DFT results

CuAgCdSiSe2Te2 (space group P1) by PET-MAD-S 1.6 (machine-learned potential) -> V/N 26.7 Å³ per atom
Ti5Cu6Al (space group Immm), biaxial ε∥ = -0.8%, (010) plane by CHGNet 0.3.0 (machine-learned potential) -> V/N 14.2 Å³ per atom
C6Cl4S4 (space group P21/c), [001] axis strained uniaxially by -1.2% by rVV10 -> V/N 19.5 Å³ per atom
CoNi3Cu2 (space group P3m1) by EAM (force field) -> V/N 11.2 Å³ per atom
YNiS3 (space group Pnma), -3% biaxial strain in the (001) plane by DFT-PBEsol -> V/N 17.1 Å³ per atom
UCoGa5 (space group P4/mmm) by TM -> V/N 16.4 Å³ per atom; vs expt.: volume 17.21 Å³/atom (diffraction)
LiCd2GaTe4 (space group I-42m) by DFT-HSE06 -> V/N 32.7 Å³ per atom
ordered Sn0.2Ge0.8S0.4Te0.6 (space group Cm) by DFT-PBEsol -> V/N 24.2 Å³ per atom
TiZnGa (space group P63/mmc) by DFT-PBEsol -> V/N 14.8 Å³ per atom
Ca4Au2S (space group P21/m) by DFT-r2SCAN -> V/N 29.4 Å³ per atom
CoPtIr2Ge2Si6 (space group Pm) by DFT-r2SCAN -> V/N 15.2 Å³ per atom
CuAg3Al3 (space group R3m) by DFT-r2SCAN -> V/N 15.8 Å³ per atom